Computed values

According to HSE06, HfSiC2 [P3m1] has a computed minimum direct energy gap of 2.119 eV.
At the GW (G0W0@PBE) level, AlAs shows a computed minimum direct energy gap of 2.936 eV. Experiment gives it a smallest direct gap of 3.02 eV.
According to PBE, SrCd₂P₂ [P3̄m1, No. 164] has a computed minimum direct energy gap of 0.860 eV. As measured, it has a band gap of 1.29 eV (a direct gap, at 298 K, by photoluminescence, on a powder).
According to PBE, BeTe [F4̄3m, No. 216] (-1.6% biaxial strain in the (001) plane) has a computed minimum direct energy gap of 3.925 eV. As measured, unstrained BeTe (zinc blende, F-43m) has a smallest direct gap of 4.1 eV (300 K, optical reflection).
At the HSE06@PBE level, GaBAsSb [R3m, No. 160] (+0.8% biaxial strain in the (0001) plane) shows a computed minimum direct energy gap of 1.368 eV.
At the GW (G0W0@PBE) level, zinc-blende AlP (+2% uniaxial strain along [111], other dimensions held) shows a computed minimum direct energy gap of 3.861 eV. In experiments on unstrained AlP (zincblende, F-43m), the smallest direct gap is 3.63 eV (4 K, optical).
According to PBEsol, MgZn₂O₃ [I4̄m2, No. 119] (+2% biaxial strain in the (100) plane) has a computed minimum direct energy gap of 1.241 eV. When MgZn2O3 (alloy, P63mc) is measured, the band gap is 3.99 eV (film, optical transmission).
According to PBE0, rutile SnO₂ [P4₂/mnm, No. 136] (-2% biaxial strain in the (001) plane) has a computed minimum direct energy gap of 3.696 eV. In experiments on SnO2 (P42/mnm), the band gap is 3.5 eV (n-type electrode).
At the PBE level, Ag2PtCl6 [Fm-3m] shows a computed minimum direct energy gap of 1.376 eV.
According to HSE06@PBE, MgO has a computed minimum direct energy gap of 6.467 eV. Experiment gives it a band gap of 7.8 eV (direct).
At the GW (G0W0@PBE) level, rock-salt RbI shows a computed minimum direct energy gap of 6.201 eV. As measured, it has a band gap of 6.1 eV (rocksalt).
According to HSE06@PBE, antifluorite Li₂S [Fm3̄m, No. 225] (+2.4% biaxial strain in the (111) plane) has a computed minimum direct energy gap of 5.095 eV.